Computed values

crystal, space group, case, method, volume per atom [A^3/atom], experiment
gallium carbide (Ga₂C), No. 5, -, r2SCAN+rVV10, 15.5, -
calcium nitride (Ca₃N₂), No. 155, -, r2SCAN meta-GGA, 18.2, -
Y₂Rh₂Hg₃Zn₅ intermetallic, No. 6, -, r2SCAN meta-GGA, 17.5, -
CuBi₃ intermetallic, No. 2, -, r2SCAN+rVV10, 29.4, -
CuMnThLaP₂O₂, No. 129, -, r2SCAN meta-GGA, 16.8, -
SnGe₂Sb, No. 12, -, r2SCAN+rVV10, 25.7, -
strontium manganese tungsten oxide (Sr₂MnWO₆), No. 14, -, HSE06 hybrid DFT, 12.9, volume = 12.92 Å³/atom (diffraction)
strontium germanide (Sr₂Ge₃), No. 92, -, r2SCAN meta-GGA, 28.6, -
strontium magnesium germanide (SrMg₂Ge), No. 129, -, r2SCAN meta-GGA, 25.3, -
Cs5KAsI3, P4/nmm, -, r2SCAN meta-GGA, 45.4, -
La3Re3O11, Pn-3, -, DFT (PBEsol), 12.2, -
barium indium fluoride (Ba₂InF₇), No. 14, -, r2SCAN meta-GGA, 16.1, -
strontium nickel silicide (SrNi₄Si), No. 12, -, r2SCAN meta-GGA, 15.4, -
Ga₂ZnSiS₆, No. 43, -, r2SCAN+rVV10, 20.9, -
BaSb₂Te₄, No. 62, treated as non-magnetic, HSEsol, 34.1, -
TiNbSn₂ intermetallic, No. 25, -, r2SCAN meta-GGA, 20.4, -